{"compound": "rhombohedral K2ZnS2O6", "space_group": "No. 166", "method": "DFT (PBEsol)", "ρ [g/cm³]": 3.398, "⟨d_NN⟩ [Å]": 1.838, "cell length a [Å]": 5.308, "c [Å]": 18.24, "avg. distance from K to its 16 NNs [Å]": 3.077}
{"compound": "InGa2AlP2N2", "space_group": "Pm", "method": "DFT (PBEsol)", "ρ [g/cm³]": 4.732, "⟨d_NN⟩ [Å]": 2.071, "cell length a [Å]": 5.789, "length of lattice vector b [Å]": 3.617, "c [Å]": 6.222, "interaxial angle β in the conventional cell [degrees]": 90.27}
{"compound": "monoclinic Hg4Zn2Se2STe3", "space_group": "No. 6", "method": "DFT (PBEsol)", "ρ [g/cm³]": 7.241, "⟨d_NN⟩ [Å]": 2.571, "cell length a [Å]": 7.497, "length of lattice vector b [Å]": 4.331, "c [Å]": 10.64, "interaxial angle β in the conventional cell [degrees]": 90.56}
{"compound": "SnSi2Ge3C6", "space_group": "Cm", "method": "DFT (r2SCAN)", "ρ [g/cm³]": 5.344, "⟨d_NN⟩ [Å]": 1.931, "cell length a [Å]": 16.84, "length of lattice vector b [Å]": 3.237, "c [Å]": 5.616, "interaxial angle β in the conventional cell [degrees]": 109.4}
{"compound": "monoclinic PbSi2CGe2", "space_group": "No. 8", "method": "DFT (r2SCAN)", "ρ [g/cm³]": 5.807, "⟨d_NN⟩ [Å]": 2.218, "cell length a [Å]": 17.12, "length of lattice vector b [Å]": 3.630, "c [Å]": 7.936, "interaxial angle β in the conventional cell [degrees]": 102.7}
{"compound": "tetragonal CuPt", "space_group": "No. 123", "method": "DFT (PBEsol)", "ρ [g/cm³]": 16.18, "⟨d_NN⟩ [Å]": 2.626, "avg. distance from Cu to its 12 NNs [Å]": 2.661, "avg. distance from Pt to its 12 NNs [Å]": 2.661, "experiment": "CuPt (hongshiite, R-3m): density 15.75 g/cm³"}
{"compound": "cubic Sr4SeS3", "space_group": "No. 221", "method": "DFT (PBEsol)", "ρ [g/cm³]": 3.967, "⟨d_NN⟩ [Å]": 3.019, "cell length a [Å]": 6.037, "avg. distance from Se to its 6 NNs [Å]": 3.019, "avg. distance from S to its 6 NNs [Å]": 3.019}
{"compound": "K2AgNbS4", "space_group": "Fddd", "method": "DFT (r2SCAN)", "ρ [g/cm³]": 3.027, "⟨d_NN⟩ [Å]": 2.590, "cell length a [Å]": 5.917, "length of lattice vector b [Å]": 13.29, "c [Å]": 22.72, "avg. distance from Nb to its 4 NNs [Å]": 2.292, "experiment": "a = 5.913, b = 13.201, c = 22.645 Å (diffraction, on the paper's own axes)"}
{"compound": "MgO", "method": "DFT (r2SCAN)", "ρ [g/cm³]": 3.602, "avg. distance from Mg to its 6 NNs [Å]": 2.102, "experiment": "density 3.6 g/cm³ (periclase, specific gravity)"}
{"compound": "orthorhombic Cs3Rb2Ca2As3", "space_group": "No. 44", "method": "DFT (PBE)", "ρ [g/cm³]": 3.695, "⟨d_NN⟩ [Å]": 3.467, "cell length a [Å]": 5.454, "length of lattice vector b [Å]": 5.488, "c [Å]": 26.26, "avg. distance from Rb to its 11 NNs [Å]": 3.825}
{"compound": "MnAsO4", "space_group": "Cmcm", "method": "DFT (PBE)", "ρ [g/cm³]": 4.420, "⟨d_NN⟩ [Å]": 1.752, "cell length a [Å]": 5.534, "length of lattice vector b [Å]": 8.058, "c [Å]": 6.532, "avg. distance from As to its 4 NNs [Å]": 1.730}
{"compound": "InGa3Al2As4N2", "space_group": "Cm", "method": "DFT (PBE)", "ρ [g/cm³]": 5.005, "⟨d_NN⟩ [Å]": 2.168, "cell length a [Å]": 19.72, "length of lattice vector b [Å]": 3.761, "c [Å]": 6.313, "interaxial angle β in the conventional cell [degrees]": 90.18}
{"compound": "tetragonal Si2GeC", "space_group": "No. 115", "method": "DFT (PBEsol)", "ρ [g/cm³]": 3.921, "⟨d_NN⟩ [Å]": 2.061, "avg. distance from C to its 4 NNs [Å]": 1.978, "avg. distance from Ge to its 4 NNs [Å]": 2.311}
{"compound": "monoclinic Al2InB3As6", "space_group": "No. 8", "method": "DFT (r2SCAN)", "ρ [g/cm³]": 4.724, "⟨d_NN⟩ [Å]": 2.195, "cell length a [Å]": 6.476, "length of lattice vector b [Å]": 11.22, "c [Å]": 6.656, "interaxial angle β in the conventional cell [degrees]": 108.9}
{"compound": "rhombohedral ScGaAlInO6", "space_group": "No. 146", "method": "DFT (PBE)", "ρ [g/cm³]": 4.937, "⟨d_NN⟩ [Å]": 1.988, "cell length a [Å]": 5.170, "c [Å]": 15.37, "avg. distance from Al to its 6 NNs [Å]": 1.956, "avg. distance from In to its 6 NNs [Å]": 2.211}
{"compound": "rhombohedral InAlO3", "space_group": "No. 155", "method": "DFT (PBEsol)", "ρ [g/cm³]": 5.951, "⟨d_NN⟩ [Å]": 1.973, "cell length a [Å]": 5.192, "c [Å]": 13.61, "avg. distance from Al to its 6 NNs [Å]": 1.954}
{"compound": "tetragonal HfZr2TiO8", "space_group": "No. 82", "method": "DFT (PBEsol)", "ρ [g/cm³]": 6.855, "⟨d_NN⟩ [Å]": 1.973, "cell length a [Å]": 5.010, "c [Å]": 10.36, "avg. distance from Hf to its 4 NNs [Å]": 2.033, "avg. distance from Ti to its 4 NNs [Å]": 1.854}
{"compound": "rhombohedral LiBiO3", "space_group": "No. 148", "method": "DFT (PBE)", "ρ [g/cm³]": 6.716, "⟨d_NN⟩ [Å]": 2.116, "cell length a [Å]": 5.534, "c [Å]": 14.76, "avg. distance from Bi to its 6 NNs [Å]": 2.151}
{"compound": "monoclinic PbCd5Se3S2Te", "space_group": "No. 8", "method": "DFT (PBEsol)", "ρ [g/cm³]": 5.628, "⟨d_NN⟩ [Å]": 2.608, "cell length a [Å]": 14.73, "length of lattice vector b [Å]": 4.316, "c [Å]": 12.27, "interaxial angle β in the conventional cell [degrees]": 115.0}
{"compound": "tetragonal MgHfO3", "space_group": "No. 140", "method": "DFT (PBEsol)", "ρ [g/cm³]": 6.912, "⟨d_NN⟩ [Å]": 2.090, "cell length a [Å]": 5.512, "c [Å]": 7.933, "avg. distance from Mg to its 8 NNs [Å]": 2.551}
{"compound": "monoclinic MgCd2Hg2S2Te3", "space_group": "No. 8", "method": "DFT (LDA)", "ρ [g/cm³]": 6.341, "⟨d_NN⟩ [Å]": 2.596, "cell length a [Å]": 22.61, "length of lattice vector b [Å]": 4.352, "c [Å]": 6.053, "interaxial angle β in the conventional cell [degrees]": 105.2}
{"compound": "monoclinic In5GaAl2P6Sb2", "space_group": "No. 6", "method": "DFT (PBEsol)", "ρ [g/cm³]": 4.598, "⟨d_NN⟩ [Å]": 2.495, "cell length a [Å]": 7.176, "length of lattice vector b [Å]": 4.143, "c [Å]": 13.90, "interaxial angle β in the conventional cell [degrees]": 99.94}
{"compound": "Ge2Sc3BiSe4Te4", "space_group": "Pmm2", "method": "DFT (PBE)", "ρ [g/cm³]": 5.507, "⟨d_NN⟩ [Å]": 2.771, "cell length a [Å]": 5.723, "length of lattice vector b [Å]": 5.856, "c [Å]": 11.84, "avg. distance from Sc to its 6 NNs [Å]": 2.874}
{"compound": "monoclinic Zn2SnGeN4", "space_group": "No. 7", "method": "DFT (r2SCAN)", "ρ [g/cm³]": 6.320, "⟨d_NN⟩ [Å]": 1.931, "cell length a [Å]": 5.338, "length of lattice vector b [Å]": 5.659, "c [Å]": 8.467, "interaxial angle β in the conventional cell [degrees]": 129.0}